Experiment gives unstrained Sr2VO4 (I4/mmm) a volume of 13.22 Å³/atom (diffraction). PBEsol gives alpha-Sr2VO4 (I4/mmm) (-1.5% biaxial strain in the (001) plane) an average volume per atom of 13 Å^3/atom.
PET-OMat-S (machine-learned potential) predicts that ZrAgZn2 (Fm-3m) has an average volume per atom of 17 Å^3/atom.
Experiment gives unstrained Np (Pnma) a volume of 19.22 Å³/atom (diffraction). SevenNet-l3i5 (machine-learned potential) gives neptunium (P4/nmm) (+1.2% biaxial strain in the (001) plane) an average volume per atom of 19 Å^3/atom.
r2SCAN gives ZnLuAlTe4 (I-4) an average volume per atom of 35 Å^3/atom.
r²SCAN+rVV10 predicts that WMo2Te6 (C2/m) (-1.2% biaxial strain in the (001) plane) has an average volume per atom of 25 Å^3/atom.
PBEsol gives Mg2HfSbO6 (R3) an average volume per atom of 12 Å^3/atom.
AM05 gives MnNi2 (Immm) (remark: not the ground state) an average volume per atom of 10 Å^3/atom.
SevenNet-0 (machine-learned potential) gives Ga4Al3P3Sb4 (R3m) (+0.8% biaxial strain in the (0001) plane) an average volume per atom of 26 Å^3/atom.
In experiments on unstrained TiO2 (Pnma), the volume is 11.43 Å³/atom (diffraction). HSE06 gives ramsdellite titanium dioxide (Pnma) (+2% biaxial strain in the (100) plane) an average volume per atom of 12 Å^3/atom.
PBEsol gives Cd3Mg3S2Se4 (P3m1) an average volume per atom of 26 Å^3/atom.
PBEsol gives Mg4Sn2STe5 (P3m1) an average volume per atom of 26 Å^3/atom.
r²SCAN+SOC gives Lu3Zn4Si2 (P-62m) an average volume per atom of 18 Å^3/atom.
r2SCAN gives Ag3Zn6Ga2BO12 (I222) an average volume per atom of 12 Å^3/atom.
HSE06 predicts that MnAl2TiO6 (R3) (remark: not the ground state) has an average volume per atom of 9 Å^3/atom.
LDA gives NpCo2Si2 (I4/mmm) (remark: not the ground state) an average volume per atom of 14 Å^3/atom.
r2SCAN predicts that ordered PbSn0.5Si0.5P2 (I-4) has an average volume per atom of 25 Å^3/atom.